Q: What does GGA-PBEsol give for Si_P (site 2 of 3) in Ga4NP3 (R3m) (sublattice concentration 1/12) (remark: doubtful: the moment doesn't fit the electron count, so bands are partly filled on this k-mesh)?
A: The calculated gap between filled and empty levels is 0.000 eV.

Task: estimate the HSE result for V_I[0] in LaBi2O4I (P4/mmm) (supercell of 32 atoms).
Answer: calculated widest gap near the Fermi level 1.704 eV and calculated gap between filled and empty levels 0.000 eV

Q: What does rev-vdW-DF2 give for Ta3W3C2N4 (P3m1) (remark: doubtful: it includes the strain energy of another functional's geometry)?
A: The formation energy is -0.8 eV per atom.

Q: What does GGA-PBEsol give for a (010) film of La5RuSn2 (about 12 Å thick (on the ordered crystal's own axes), with Y for the outermost La)?
A: The density of states within about 0.2 eV of the Fermi level is 1.003 states/eV per atom.

Task: estimate the GGA-PBEsol result for the (11-20) surface of GaAl4AsSb4 (R3m) (8.6 Å film).
Answer: ionization potential 4.9 eV

Task: estimate the BLYP result for La2NBi (P4/nmm).
Answer: calculated band gap 0.0 eV

Task: estimate the r²SCAN result for a neutral Ca vacancy in CaY6Se8 (Fm-3m) (60-atom cell) (remark: doubtful).
Answer: density of states within about 0.4 eV of the Fermi level 0.369 states/eV per atom

Task: estimate the r2SCAN+D3(BJ)-ATM result for SrGaAlSe4(100) surface (P4/nbm) (film 11.5 angstroms in thickness).
Answer: ionization potential 6.3 eV

Q: What does r2SCAN+rVV10 give for Sc6AgTe2(10-10) surface (P-62m) (film 13.5 angstroms in thickness)?
A: The surface energy is 1.1 J/m².

Task: estimate the GGA-PBEsol result for NbNi2Zn3 (P4/mmm).
Answer: formation energy -0.2 eV per atom

Q: What does LDA give for Pd2AgSn2(10-10) surface (P-3m1) (film 3.9 angstroms in thickness)?
A: The calculated band gap is 0.0 eV.

Task: estimate the PET-MAD-S 1.6 (machine-learned potential) result for Mg_i[0] in Mg14GaSn (Amm2) (32 atoms per supercell, pure elements as reference).
Answer: formation energy 1.1 eV

Q: What does r2SCAN+rVV10 give for a neutral Nb vacancy in Ca2AlNbO6 (P21/c) (40-atom cell, from the pure elements) (remark: doubtful: it includes the strain energy of another functional's geometry)?
A: The formation energy is 17.6 eV.

Q: What does PET-MAD-S 1.6 (machine-learned potential) give for Ti6ZnTe2 (P-62m)?
A: The volume is 18 Å³ per atom.

Task: estimate the LDA result for N_B in alpha-MoB2 (P6/mmm) (12.5% N doping).
Answer: density of states within about 0.4 eV of the Fermi level 0.342 states/eV per atom

Task: estimate the HSE result for Sc6AsS5(010) surface (C2/m) (film 5.5 angstroms in thickness).
Answer: work function 2.6 eV

Q: What does SevenNet-0 (machine-learned potential) give for Cd_Au in AuCr4GaS8 (F-43m) (sublattice concentration 1/4) (remark: not the ground state)?
A: The substitution energy is -0.8 eV.

Task: estimate the GGA-PBEsol result for La3RuTe (C2/m).
Answer: volume 29 Å³ per atom

Task: estimate the SevenNet-l3i5 (machine-learned potential) result for Ca3Sn(10-11) surface (P6_3/mmc) (film 8.2 angstroms in thickness).
Answer: surface energy 0.5 J/m²

Q: What does vdW-DF3-opt2 give for ScZr4In5(101) surface (P4/mmm) (film 9.3 angstroms in thickness)?
A: The density of states within about 0.2 eV of the Fermi level is 0.921 states/eV per atom.

Task: estimate the r²SCAN result for the (11-20) surface of Na6AsBi (P-6m2) (10.5 Å film).
Answer: surface energy 0.4 J/m²

Task: estimate the r2SCAN+D3(BJ)-ATM result for Ta2MoS5Se (Cm).
Answer: density of states within about 0.4 eV of the Fermi level 0.552 states/eV per atom

Task: estimate the GGA-PBEsol result for AmCl3 (P63/m).
Answer: lattice constant a 7.332 Å, lattice constant c 4.119 Å, density 6.052 g/cm³, mean distance to the nearest neighbour 2.827 Å and shortest distance between two atoms 2.827 Å
Experimentally, it has a = 7.382, c = 4.214 Å (diffraction) and a density of 5.87 g/cm³ (hexagonal, 298 K).

Task: estimate the HSE result for Sb_As in BaPdAsO5 (C2/c) (sublattice concentration 1/4).
Answer: calculated widest gap near the Fermi level 1.633 eV and calculated gap between filled and empty levels 0.137 eV